DFT results

When Ga3PSb2 (P3m1) is calculated with r²SCAN, the density of states within about 0.4 eV of the Fermi level is 0.044 states/eV per atom. We ran BEEF-vdW on a neutral Ti monovacancy (site 6 of 7) in CMoN3Ti7 (Cm) (36-atom host supercell, chemical potentials taken from the elemental phases) (remark: doubtful: it includes the strain energy of another functional's geometry) and found that its formation energy is 3.9 eV. When the (0001) face of Se3Sn2 (R-3c) (13.0 Å thin film) is calculated with HSEsol (remark: doubtful: this k-mesh is coarse for a metal), the electron affinity is 4.6 eV. When the (010) surface of InSn5 (Cmmm) (7.2 Å film) is calculated with PBEsol (remark: doubtful), the surface energy is 0.5 J/m2. We ran TM on a sheet of TiMn2S6 (C2/m) (2 layers) and found that its work function is 5.7 eV. We ran SevenNet-0 (machine-learned potential) on the (10-11) face of F3KSn (R-3) (16.0 Å thin film) and found that its surface energy is 0.3 J/m2. When the (11-20) face of CSi3 (P-6m2) (5.1 Å thin film) is calculated with PBEsol (remark: doubtful), the density of states within about 0.2 eV of the Fermi level is 0.367 states/eV per atom. When neutral interstitial Al in Al4SiSr2Zn3 (P-4m2) (30-atom host supercell, chemical potentials taken from the elemental phases) is calculated with HSE06 (remark: doubtful: it includes the strain energy of another functional's geometry), the formation energy is 3.4 eV. When the (100) face of AuCa3Pt2 (Cmmm) (7.4 Å thin film) is calculated with PBEsol, the density of states within about 0.2 eV of the Fermi level is 0.338 states/eV per atom. When a Co dopant on a Fe site (site 2 of 2) in Al4Fe3Mn (P4/mmm) (site fraction 1/12) is calculated with r²SCAN (remark: doubtful: the cells may be in different spin or electronic states, so their differences needn't come from the stated change), the lattice constant a is 2.861 Å, the lattice constant c is 12.21 Å, the mean distance from the doped site to its 8 nearest neighbours is 2.457 Å and the change in volume per atom is 1.779 %. We ran HSE06 on In substituting for Sn (site 2 of 2) in Sn3Ge2Se10 (P-3m1) (1 in 9) (remark: doubtful: it includes the strain energy of another functional's geometry) and found that its substitution energy is 0.8 eV. When neutral Ti on the Mo site (next to 3 Co, 10 Mo and 1 Ti) in CoMo6Ti (C2/m) (24-atom host supercell, chemical potentials taken from the elemental phases) is calculated with PBEsol, the formation energy is -0.8 eV. We ran rVV10 on a 2D sheet of CrISe (P2_1/m) (1-layer) and found that its largest spin moment on one atom is 2.965 μB. Measurements on undoped V2O5 (orthorhombic Pmmn) find an optical gap of 2.11 eV (powder, 300 K, UV-vis diffuse reflectance). We ran B3PW91 on Ni substituting for V in B-V2O5 (C2/c) (1 in 8) and found that its calculated widest gap near the Fermi level is 2.328 eV, its calculated gap between filled and empty levels is 2.328 eV, its net spin moment of the cell is 1 μB and its largest spin moment on one atom is 0.794 μB. When the (0001) face of CdO (P6_3/mmc) (9.5 Å thin film) is calculated with HSE06, the ionization potential is 6.0 eV. When YCuP (I41md) is calculated with rev-vdW-DF2, the density of states within about 0.4 eV of the Fermi level is 0.417 states/eV per atom.